trigonal Co₂Si₃ in P3̄m1, on the lattice of Co2Al3 / GAM / density of states within about 0.2 eV of the Fermi level 0.391 states/eV per atom
GeH4 in I-43m, at 1 GPa / HSE06+D3 / lattice constant a 5.038 Å / density 1.991 g/cm³ / mean distance to the nearest neighbour 1.520 Å / mean distance from the Ge site to its 4 nearest neighbours 1.520 Å
monoclinic KO₈Se₂V in C2/m / r²SCAN / largest spin moment on one atom 1.821 μB
tetragonal AuIn₄Pd₅ in P4/mmm / r²SCAN / lattice constant a 3.268 Å / lattice constant c 16.15 Å / density 11.44 g/cm³ / mean distance to the nearest neighbour 2.803 Å / shortest distance from Pd to its first shell of neighbours 2.756 Å / longest distance from Pd to its first shell of neighbours 3.291 Å
TiSnTaS6 in R3, +0.8% biaxial strain in the (0001) plane / r2SCAN+D3(BJ) / lattice constant a 6.239 Å / lattice constant c 17.18 Å / density 4.645 g/cm³ / mean distance to the nearest neighbour 2.428 Å / shortest distance from S to its first shell of neighbours 2.406 Å / longest distance from S to its first shell of neighbours 2.617 Å
cubic Mg₆O₈Pb in Fm3̄m / vdW-DF-cx / bulk modulus 120 GPa
trigonal Br₂I₄Sn₃ in P3̄m1, at 6 GPa / GW (G₀W₀@r2SCAN) / calculated band gap 1.92 eV
trigonal HfS₈Sn₂V in P3m1 / r2SCAN+D3(BJ) / density 4.660 g/cm³ / mean distance to the nearest neighbour 2.512 Å / lattice constant a 3.573 Å / lattice constant c 23.31 Å / mean distance from the V site to its 6 nearest neighbours 2.434 Å
rhombohedral perovskite KNbO₃, +2% biaxial strain in the (10-10) plane / GGA-PBEsol / volume 13.2 Å³/atom; vs experimental value: unstrained KNbO3 (P4mm): volume = 12.98 Å³/atom (diffraction)
InPbGaF6 in P312 / r²SCAN / formation energy -2.50 eV/atom
trigonal Cd₂MgS₆Zn₃ in P3m1 / HSE / lattice constant a 3.963 Å / lattice constant c 19.57 Å / density 3.977 g/cm³ / mean distance to the nearest neighbour 2.404 Å / shortest distance from S to its first shell of neighbours 2.341 Å / longest distance from S to its first shell of neighbours 2.535 Å
orthorhombic MoNi₂Ru₃ in Amm2, -2% uniaxial strain along [100] / GGA-PBEsol / volume 12.7 Å³/atom
Na2CuPS4 in I-42m / GGA-PBEsol / median energy of the optical transitions 5.229 eV
trigonal B₂In₅N₈Sc in P3m1 / PET-OMat-S (machine-learned potential) / formation energy -0.03 eV/atom
Ag3Cl5 in C2/m / r²SCAN / volume 24.2 Å³/atom
tetragonal PdTa in P4/nmm / DFT-LDA / volume 15.7 Å³/atom
monoclinic CoCr₆Nb₂NiTa₂ in P2/m / MACE-MPA-0 (machine-learned potential) / volume 13.7 Å³/atom
BaPd3Ge in Imma / rev-vdW-DF2 (remark: doubtful: it includes the strain energy of another functional's geometry) / formation energy -0.61 eV/atom
cubic C₁₂O₁₂Ru₄S₄ in I4̄3m, at 1.5 GPa / HSE / calculated band gap 3.51 eV
cubic CoCrGaRu in F4̄3m / GGA-PBEsol / density of states within about 0.2 eV of the Fermi level 0.602 states/eV per atom / mean Fermi velocity 1.067 10⁵ m/s / spin polarisation near the Fermi level 89.08 % / largest spin moment on one atom 1.642 μB
tetragonal CdSe₅Zn₄ in I4/mmm, on the lattice of PbZn4Se5 / GAM / density of states within about 0.2 eV of the Fermi level 0.359 states/eV per atom
Ir4MgZnTi2 in I4/mmm / PET-MAD-S 1.6 (machine-learned potential) / shear modulus (Hill average) 88.69 GPa / Young's modulus (Hill average) 232.8 GPa / elastic constant C11 305.2 GPa / elastic constant C12 149.9 GPa / elastic constant C13 162.4 GPa / elastic constant C33 299.3 GPa
rhombohedral AuBiCs₃Rb₂Sb in R3m / MS0 / formation energy -0.49 eV/atom
monoclinic NbP₂ in C2/m, -3% biaxial strain in the (010) plane / PET-MAD-S 1.6 (machine-learned potential) / volume 15.4 Å³/atom